Computed values

formula; symmetry; functional; result; experiment
PdAsSe; P213; DFT (r2SCAN); lattice constant a 6.143 Å; a = 6.092 Å
InNbS₂; P6̄m2; DFT (PBEsol); "lattice constant a 3.279 Å; lattice constant c 8.633 Å"; -